First-principles data

compound  symmetry  system  theory  result  measured
ordered Na0.5Li0.5TaO3  R3  point defect Nb_Ta (site 1 of 2), 1 in every 8 substituted  DFT (PBEsol)  unit-cell edge length a 5.343 Å; cell length c 13.74 Å; average distance from the dopant site to its 6 nearest neighbors 1.989 Å; lattice volume change on a per-atom basis -0.030 %  -
AsCu3Se4  I-42m  point defect W_As, 1 in every 4 substituted  DFT (PBE)  unit-cell edge length a 5.650 Å; cell length c 11.15 Å; average distance from the dopant site to its 4 nearest neighbors 2.387 Å; lattice volume change on a per-atom basis 0.009 %  -
ordered Ge0.5Si0.5O2  C2221  vanadium incorporated on the Ge sublattice, 1 in every 4 substituted  DFT (PBEsol)  unit-cell edge length a 7.183 Å; unit-cell edge length b 7.204 Å; cell length c 6.978 Å; average distance from the dopant site to its 4 nearest neighbors 1.778 Å; lattice volume change on a per-atom basis 2.906 %  -
CuC2N2S2  P-1  B substituting for C, 25% B  PBE+D3(BJ)  unit-cell edge length a 3.814 Å; unit-cell edge length b 5.649 Å; average nearest-neighbor distance at the doped site 1.286 Å  -
titanium monoselenide  Pnma  point defect Sn_Ti, dopant: Sn, 6.25%  DFT (PBEsol)  unit-cell edge length a 6.507 Å; unit-cell edge length b 3.423 Å; cell length c 6.212 Å; average distance from the dopant site to its 8 nearest neighbors 2.831 Å; lattice volume change on a per-atom basis 2.736 %  -
O3PbSn2  P21/m  -  rev-vdW-DF2  unit-cell edge length a 6.238 Å; unit-cell edge length b 3.995 Å; cell length c 9.097 Å; mass density 7.240 g/cm^3; mean nearest-neighbor separation 2.198 Å; lattice angle β of the conventional cell 94.63 deg  -
Ge3SSeTe  Cm  -  DFT (PBEsol)  unit-cell edge length a 7.042 Å; unit-cell edge length b 3.959 Å; cell length c 9.614 Å; mass density 5.657 g/cm^3; mean nearest-neighbor separation 2.623 Å; lattice angle β of the conventional cell 90.94 deg  -
SSeW  R3m  point defect Te_S, 1 in every 12 substituted  PBE+D3(BJ)  unit-cell edge length a 3.233 Å; cell length c 18.90 Å; average distance from the dopant site to its 3 nearest neighbors 2.697 Å; lattice volume change on a per-atom basis 2.296 %  -
MoN2Ti  P-3m1  -  DFT (PBEsol)  unit-cell edge length a 2.833 Å; cell length c 5.531 Å; mass density 7.422 g/cm^3; mean nearest-neighbor separation 2.128 Å; shortest nearest-neighbor distance 2.114 Å  -
CGe2Si3  I-4m2  -  DFT (PBEsol)  unit-cell edge length a 3.657 Å; cell length c 15.72 Å  -
MoVTe4  Pmma  -  rev-vdW-DF2  unit-cell edge length a 13.54 Å; unit-cell edge length b 3.560 Å; cell length c 6.177 Å; mass density 7.329 g/cm^3; mean nearest-neighbor separation 2.692 Å; mean interlayer distance 6.771 Å  -
NiSi2Ti  Pmmm  point defect Ta_Ti, biaxial ε∥ = +1.5% on (010) ≡ {110}_tet, 25% Ta  DFT (PBEsol)  unit-cell edge length a 3.547 Å; unit-cell edge length b 3.728 Å; cell length c 3.838 Å; average distance from the dopant site to its 12 nearest neighbors 2.658 Å; lattice volume change on a per-atom basis 1.003 %  -
Sn3GeTe4  Cm  As substituting for Te (site 2 of 3), under +1.2% of biaxial strain in the (10-10) plane ({211} on the underlying cubic axes), 25% As  DFT (PBEsol)  unit-cell edge length a 8.588 Å; unit-cell edge length b 8.865 Å; cell length c 6.087 Å; average distance from the dopant site to its 6 nearest neighbors 3.076 Å; lattice volume change on a per-atom basis -5.062 %  -
FeB-type PtY  Pnma  -  DFT (PBEsol)  unit-cell edge length a 6.906 Å; unit-cell edge length b 4.495 Å; cell length c 5.503 Å; mass density 11.04 g/cm^3; mean nearest-neighbor separation 2.851 Å; shortest nearest-neighbor distance 2.851 Å  -
diplatinum silicide  I4/mmm  -  DFT (PBE)  unit-cell edge length a 3.968 Å; cell length c 6.018 Å; mass density 14.66 g/cm^3; mean nearest-neighbor separation 2.490 Å; shortest nearest-neighbor distance 2.490 Å  a = 3.948, c = 5.963 Å (diffraction), density = 16.268 g/cm³ (X-ray)
C3SiTi2W2  P-3m1  point defect Nb_W (6-fold site), dopant: Nb, 25%  DFT (r2SCAN)  unit-cell edge length a 3.084 Å; cell length c 22.55 Å; average distance from the dopant site to its 6 nearest neighbors 2.230 Å; lattice volume change on a per-atom basis 0.908 %  -